Relaxed structures from a DFT study of BAs (F-43m) with Si on 1.56% of the As sites (5.7×10²⁰ cm⁻³); periodic array of neutral dopants, at the undoped r2SCAN lattice

They can include metastable forms, forms that only their symmetry keeps from distorting, and reference structures, such as a clean host or a free molecule. Many lattices were held, and may come from another functional.

A doped cell (63 As, 64 B and 1 Si atoms), relaxed in r2SCAN on the undoped crystal's lattice:
128
Lattice="0 9.5689 9.5689 9.5689 0 9.5689 9.5689 9.5689 0" pbc="T T T"
B 2.39 2.387 0.002
B 4.785 4.783 0.001
B 7.182 7.178 0.002
B 9.569 9.569 0.006
As 1.186 1.204 1.206
As 3.586 3.588 1.197
As 5.981 5.983 1.197
As 8.365 8.383 1.206
B 4.783 2.392 2.393
B 2.39 4.783 2.397
B 7.177 4.786 2.393
B 4.786 7.178 2.397
B 9.569 7.182 2.392
B 7.198 9.591 2.414
B 11.955 9.569 2.392
B 9.547 11.939 2.414
As 3.584 1.196 3.588
As 1.186 3.578 3.58
As 5.98 3.589 3.588
As 3.588 5.981 3.587
As 8.373 5.985 3.588
As 5.991 8.383 3.58
As 10.755 8.383 3.596
Si 8.373 10.765 3.588
B 4.783 0.001 4.784
B 7.176 2.393 4.785
B 4.784 4.785 4.786
B 9.568 4.786 4.784
B 2.393 7.176 4.786
B 7.176 7.182 4.785
B 11.959 7.178 4.779
B 4.79 9.569 4.785
B 9.547 9.591 4.763
B 7.198 11.939 4.763
B 11.955 11.961 4.785
B 9.569 14.348 4.785
As 5.98 1.196 5.981
As 3.586 3.587 5.979
As 8.373 3.589 5.981
As 1.195 5.978 5.979
As 5.982 5.983 5.979
As 10.764 5.983 5.98
As 3.591 8.374 5.979
As 8.381 8.383 5.97
As 13.155 8.373 5.98
As 5.991 10.773 5.97
As 10.755 10.757 5.97
As 8.365 13.147 5.97
B 7.177 0.001 7.178
B 4.784 2.394 7.177
B 9.568 2.392 7.178
B 2.392 4.784 7.177
B 7.175 4.785 7.177
B 11.96 4.783 7.176
B 0.001 7.176 7.177
B 4.785 7.177 7.177
B 9.564 7.178 7.175
B 14.354 7.178 7.176
B 2.393 9.568 7.177
B 7.176 9.569 7.171
B 11.959 9.574 7.175
B 4.786 11.956 7.175
B 9.569 11.961 7.171
B 7.182 14.352 7.175
As 8.373 1.196 8.377
As 5.982 3.587 8.375
As 10.764 3.588 8.375
As 3.588 5.981 8.373
As 8.374 5.981 8.373
As 13.157 5.981 8.373
As 1.195 8.374 8.375
As 5.982 8.374 8.37
As 10.764 8.373 8.37
As 15.55 8.373 8.375
As 3.588 10.766 8.373
As 8.373 10.765 8.368
As 13.157 10.764 8.373
As 5.981 13.157 8.37
As 10.763 13.156 8.37
As 8.372 15.549 8.373
B 4.785 4.784 9.569
B 9.564 4.783 9.571
B 2.392 7.177 9.569
B 7.175 7.176 9.568
B 11.96 7.178 9.57
B 4.784 9.568 9.568
B 9.568 9.57 9.568
B 14.355 9.574 9.571
B 7.177 11.96 9.568
B 11.962 11.962 9.568
B 16.745 11.961 9.575
B 9.57 14.354 9.568
As 8.381 3.578 10.775
As 5.982 5.978 10.767
As 10.764 5.978 10.766
As 3.586 8.374 10.767
As 8.373 8.372 10.764
As 13.16 8.373 10.766
As 5.98 10.765 10.764
As 10.766 10.765 10.764
As 15.56 10.757 10.775
As 8.373 13.158 10.764
As 13.159 13.156 10.767
As 10.763 15.552 10.767
B 4.784 7.176 11.96
B 9.568 7.175 11.962
B 7.176 9.569 11.961
B 11.962 9.57 11.962
B 9.569 11.961 11.961
B 14.359 11.961 11.961
B 16.745 14.348 11.961
B 11.962 14.354 11.96
As 8.373 5.976 13.157
As 5.98 8.372 13.157
As 10.766 8.372 13.157
As 8.373 10.765 13.157
As 13.162 10.765 13.157
As 15.56 13.147 13.165
As 10.766 13.158 13.157
As 13.157 15.549 13.158
B 14.355 14.352 14.348
B 7.177 7.175 14.353
B 9.569 9.569 14.354
B 11.962 11.96 14.353
As 13.16 13.157 15.549
As 15.55 15.547 15.549
As 8.373 8.372 15.55
As 10.766 10.765 15.55
